r2SCAN meta-GGA gives Ti2GaC MAX phase in P63/mmc (-2.4% uniaxial strain along [0001]) a lattice constant a of 3.085 Å, a unit cell dimension c of 13.04 Å, a D_calc of 5.482 g/cm3, a ⟨d_NN⟩ of 2.277 Å, a minimum first-shell coordination distance d_min of Ga of 2.776 Å and a maximum first-shell bond length around gallium of 3.085 Å. Experiment gives unstrained Ti2GaC (MAX phase, P63/mmc) a = 3.07, c = 13.52 Å. HSE06 hybrid DFT gives monoclinic BaSn2O3 in C2/c, No. 15 a lattice constant a of 5.716 Å, a lattice parameter b of 10.85 Å, a unit cell dimension c of 8.136 Å, a D_calc of 5.567 g/cm3, a ⟨d_NN⟩ of 2.159 Å and an angle between the a and c axes of the conventional cell of 90.77 °. r2SCAN meta-GGA gives wolframite-type FeNbO4 a lattice constant a of 4.660 Å, a lattice parameter b of 5.630 Å, a unit cell dimension c of 4.980 Å, a D_calc of 5.408 g/cm3, a ⟨d_NN⟩ of 1.918 Å and an angle between the a and c axes of the conventional cell of 90.64 °. In experiments on it, a = 4.65, b = 5.616, c = 4.996 Å (monoclinic, ordered wolframite type, powder, 300 K, XRD Rietveld refinement, on the paper's own axes). r2SCAN meta-GGA predicts that monoclinic B4N2PSb in Cm, No. 8 has a lattice constant a of 13.46 Å, a lattice parameter b of 2.669 Å, a unit cell dimension c of 5.354 Å, a D_calc of 4.022 g/cm3, a ⟨d_NN⟩ of 1.643 Å and an angle between the a and c axes of the conventional cell of 105.9 °. HSE06 hybrid DFT gives Al6GaP4As3 in R3m a lattice constant a of 3.930 Å, a unit cell dimension c of 67.36 Å, a D_calc of 3.208 g/cm3, a ⟨d_NN⟩ of 2.390 Å, a minimum first-shell coordination distance d_min of As of 2.424 Å and a maximum first-shell bond length around arsenic of 2.455 Å. HSE06 hybrid DFT gives Si2SO3 in C2 (C2 order with 54% unlike pairs) a lattice constant a of 8.901 Å, a lattice parameter b of 4.898 Å, a unit cell dimension c of 5.420 Å, a D_calc of 2.223 g/cm3 and a ⟨d_NN⟩ of 1.696 Å. r2SCAN+D3(BJ) predicts that 6R-TaS2 in R3m (-4.5% biaxial strain in the (0001) plane) has a lattice constant a of 3.191 Å, a unit cell dimension c of 36.27 Å, a D_calc of 7.634 g/cm3, a ⟨d_NN⟩ of 2.434 Å, a minimum first-shell coordination distance d_min of S of 2.432 Å and a maximum first-shell bond length around sulfur of 2.437 Å. Measurements on unstrained TaS2 (6R, R3m) find a = 3.34 Å. Measurements on unstrained TaS2 (hexagonal) find a density of 6.86 g/cm³ (298 K). r2SCAN meta-GGA gives orthorhombic ZnTe in Pnma, No. 62 (pressurized to 0.5 GPa) a lattice constant a of 8.909 Å, a lattice parameter b of 4.250 Å, a unit cell dimension c of 6.304 Å, a D_calc of 5.371 g/cm3, a ⟨d_NN⟩ of 2.588 Å and a minimum first-shell coordination distance d_min of Te of 2.588 Å. Experiment gives ZnTe (cubic, F-43m) at ambient pressure a density of 5.72 g/cm³ (298 K). r2SCAN meta-GGA predicts that trigonal ordered Cd0.75Zn0.25Se0.625Te0.375 in P3m1, No. 156 has a lattice constant a of 4.364 Å, a unit cell dimension c of 28.71 Å, a D_calc of 5.550 g/cm3 and a ⟨d_NN⟩ of 2.627 Å. r2SCAN meta-GGA gives cubic Ti4GaS8 in F-43m, No. 216 a lattice constant a of 9.971 Å, a D_calc of 3.468 g/cm3 and a ⟨d_NN⟩ of 2.341 Å. HSE06 hybrid DFT gives PbCl2-type CdF2 (+1% equibiaxial strain in (010)) a lattice constant a of 5.906 Å, a lattice parameter b of 3.599 Å, a unit cell dimension c of 7.122 Å, a D_calc of 6.599 g/cm3, a ⟨d_NN⟩ of 2.312 Å and a minimum first-shell coordination distance d_min of F of 2.310 Å. In the lab, unstrained CdF2 (Fm-3m) shows a density of 6.382 g/cm³ (293 K). r2SCAN meta-GGA gives orthorhombic BaLuCuS2Te in Cmcm, No. 63 a lattice constant a of 4.063 Å, a lattice parameter b of 14.49 Å, a unit cell dimension c of 10.86 Å, a D_calc of 5.895 g/cm3 and a ⟨d_NN⟩ of 2.582 Å.